Computed values

calcium fluorotitanate (space group C2/m, No. 12), (100) facet, 12.3-Å-thick slab / HISS / ionization energy: 11.78 eV
LaNiO3 (space group R-3c, No. 167), vanadium atom occupying a nickel lattice site, 12.5% V substitution / r2SCAN / length of lattice vector a: 5.491 Å / unit cell dimension c: 13.15 Å / mean distance between the dopant and its 6 nearest neighbours: 1.871 Å / per-atom volume change ΔV/V0: 1.580 %
Ba3Fe2BiO9 (space group P-3m1, No. 164), V_Fe× defect, periodic cell with 30 atoms / PBEsol / DOS within ~0.4 eV of EF: 0.325 states/eV per atom / spin polarization P close to the Fermi level: 20.54 % / total magnetic moment per cell: 10.06 μB / maximum local spin moment: 2.666 μB
MgLaGa2Al (space group I-4m2, No. 119), (100) facet, 10.8-Å-thick slab / PBEsol / surface energy γ: 1.17 J/m^2
diplatinum silicide (space group I4/mmm, No. 139), Mn_Pt defect, substituted fraction x = 1/16 / AM05 / DOS within ~0.4 eV of EF: 0.323 states/eV per atom
pyrite-type tin(IV) oxide, Y_Sn defect, substituted fraction x = 1/8 / PBEsol0 / calculated max. energy gap near EF: 2.454 eV / total magnetic moment per cell: 1 μB / maximum local spin moment: 0.249 μB [lab value: SnO2 (P42/mnm): band gap = 3.6 eV (n-type)]
CoNi2Cu2 (space group P-3m1), Pd substituting for Co, 1 in 7 / PBEsol / DOS within ~0.4 eV of EF: 0.921 states/eV per atom / spin polarization P close to the Fermi level: -52.41 % / total magnetic moment per cell: 17.55 μB / maximum local spin moment: 1.734 μB
MgTaRh2 (space group P4/mmm, No. 123) / PBEsol+SOC / C13: 115.0 GPa / C33: 164.1 GPa / C44: 79.03 GPa / ν (Hill average): 0.314 / longitudinal wave speed cL in a polycrystal: 4.301 km s⁻¹ / transverse sound velocity vt of the polycrystalline aggregate: 2.241 km s⁻¹
CaBiO2I (space group Cmcm, No. 63), (110) facet, 15.7-Å-thick slab / r2SCAN / calculated smallest direct gap: 3.468 eV
PdNi4In (space group F-43m), Ga substituting for In, 1 in 4 / HSE06 / DOS within ~0.4 eV of EF: 0.582 states/eV per atom
SrCaAg2O4 (space group P-1, No. 2) / PBEsol / average electron effective mass: 0.31 m_0
Ba2CuN2 (space group I4/mmm, No. 139), O_i× defect, periodic cell with 25 atoms / r2SCAN / largest atomic shift in the host crystal: 0.649 Å
Ti2BiSb (space group P2_1, No. 4) / MS-PBEl / calculated energy gap: 0.00 eV
AgIn2Te3I (space group Cm, No. 8), (010) facet, 6.7-Å-thick slab / PBEsol / electron affinity χ: 4.33 eV
Ag8P (space group I4/mmm, No. 139), P_i× defect, periodic cell with 27 atoms / LDA / DOS within ~0.4 eV of EF: 0.272 states/eV per atom
CaScNi2Al4 (space group Amm2), Na substituting for Ca, 1 in 4 / r²SCAN+rVV10 / energy of substitution: 1.28 eV
CsGaBiH (space group P3m1, No. 156), (11-20) facet, 9.1-Å-thick slab / HISS / electron affinity χ: 2.37 eV
Ir4Sb3AsS4 (space group R3) / PET-OMat-S (machine-learned potential) / E_form: -0.48 eV/atom
AuAg2S2 (space group I4/mmm), Se substituting for S, 1 in 10 / rVV10 / DOS within ~0.4 eV of EF: 0.241 states/eV per atom
In3Ga3Se4Te2 (space group Cm), sheet, 2 layers / r²SCAN+D3(BJ) / cleavage energy Ecl: 0.25 J/m^2
pyrite-type magnesium dioxide, Y_Mg defect, substituted fraction x = 1/16 / r2SCAN / length of lattice vector a: 4.882 Å / mean distance between the dopant and its 6 nearest neighbours: 2.245 Å / per-atom volume change ΔV/V0: 2.965 %
MnFe7 (space group I4/mmm), (100) surface, 9.9 Å film / MACE-MPA-0 (machine-learned potential) / surface energy γ: 2.48 J/m^2
Ca2BiF (space group P2_1/c, No. 14), (001) facet, 3.4-Å-thick slab / vdW-DF3-opt1 (remark: doubtful: it includes the strain energy of another functional's geometry) / surface energy γ: 0.56 J/m^2
Cu3TeS3F (space group R3m, No. 160), Al_Te defect, substituted fraction x = 1/4 / HSE06 / calculated max. energy gap near EF: 1.381 eV / calculated HOMO-LUMO gap: 0.000 eV
CsTiSeS2 (space group P-1, No. 2), (110) facet, 13.7-Å-thick slab / SCAN+rVV10 / ionization energy: 4.16 eV
ZrCuGa (space group Imm2, No. 44), V_Ga× defect, periodic cell with 24 atoms / r2SCAN / avg. 1NN radial relaxation around the defect (+ outward, − inward): -0.040 Å / largest atomic shift in the host crystal: 0.186 Å
NbSe2Cl2 (space group P-1), sheet, 1 layer / vdW-DF3-opt1 / electron affinity χ: 4.25 eV
AcAlS3 (space group C2/m, No. 12), Cl_S defect (next to 2 Al), substituted fraction x = 1/18 / PET-OMat-S (machine-learned potential) / energy of substitution: -0.17 eV
RbZnI3 (space group C2/m, No. 12), (001) facet, 17.5-Å-thick slab / HSE06 / calculated energy gap: 4.34 eV
dinickel orthosilicate spinel, Mn_Ni defect, substituted fraction x = 1/8 / PBEsol (remark: doubtful: the moment doesn't fit the electron count, so bands are partly filled on this k-mesh) / total magnetic moment per cell: 18.6 μB / maximum local spin moment: 4.029 μB
zirconium(IV) silicate (space group I4_1/amd, No. 141) / rigid-ion Morse (force field) / K0: 255 GPa [lab value: bulk modulus = 227 GPa (zircon, tetragonal, single crystal, high-pressure single-crystal XRD)]
Na4Ag2PSb (space group Amm2), S substituting for Sb, 1 in 4 / LDA (remark: doubtful: it includes the strain energy of another functional's geometry) / energy of substitution: -0.83 eV